DFT results

1. zirconium triselenide (ZrSe3) in P21/m, -1% uniaxial strain along [010]: r²SCAN+D3(BJ) unit-cell edge length a 5.434 Å, lattice constant b 3.721 Å, unit cell dimension c 9.503 Å, theoretical density 5.719 g/cm^3, mean distance to the closest neighbouring atom 2.537 Å, d_min(Se–first shell) 2.347 Å [observed: ZrSe3 (P21/m): a = 5.411, b = 3.749, c = 9.44 Å (on the paper's own axes)]
2. I-gold(I) bromide: PBE+D3(BJ) (remark: without LO-TO splitting) highest phonon wavenumber at q = 0 (without LO–TO splitting) 237 cm-1
3. NbSbO5 in Cc: SevenNet-l3i5 (machine-learned potential) arithmetic mean of the Voigt and Reuss shear moduli 67.11 GPa, modulus of elasticity (Hill average) 168.2 GPa, isotropic Poisson ratio (VRH) 0.253, aggregate compressional wave velocity VP 5.989 km s⁻¹, polycrystalline transverse sound velocity 3.443 km s⁻¹, θD from elastic constants 492.6 K
4. In6BAs7 in R3m: PBEsol+D3 volume 26.2 A^3/atom